HgMgS2 in P3m1 by DFT-LDA -> atomic volume 23 Å^3/atom
Hf3Ti4N7 in #166, (0001) in-plane biaxial strain of +0.8% by PET-MAD-S 1.6 (machine-learned potential) -> atomic volume 11 Å^3/atom
TaGe in #216 by PET-OMat-S (machine-learned potential) -> atomic volume 25 Å^3/atom
HgTe in F-43m, at 3 GPa by Stillinger-Weber (force field) -> atomic volume 32 Å^3/atom [measured: HgTe (F-43m) at ambient pressure: volume 33.85 Å³/atom (diffraction)]
magnesium dioxide in #141 by MACE-MPA-0 (machine-learned potential) -> atomic volume 14 Å^3/atom
Ni8GeSi7 in #8, (001) in-plane biaxial strain of +1.6% by DFT (PBEsol) -> atomic volume 12 Å^3/atom
Pb3Si5 in #38 by PET-OMAD-S (machine-learned potential) -> atomic volume 27 Å^3/atom
W2MoN3 in #156 by AM05 -> atomic volume 12 Å^3/atom